Computed values

Compound & Space group & Case & Functional & Volume [A^3/atom] & measured \\
\hline
MnSe (manganese selenide) & I-4m2 & - & PBE+U & 27.0 & MnSe (P63mc): volume = 24.70 Å³/atom (diffraction) \\
CdZnSn2O6 & R3 & -0.5% uniaxial strain along [11-20] & DFT (LDA) & 11.9 & - \\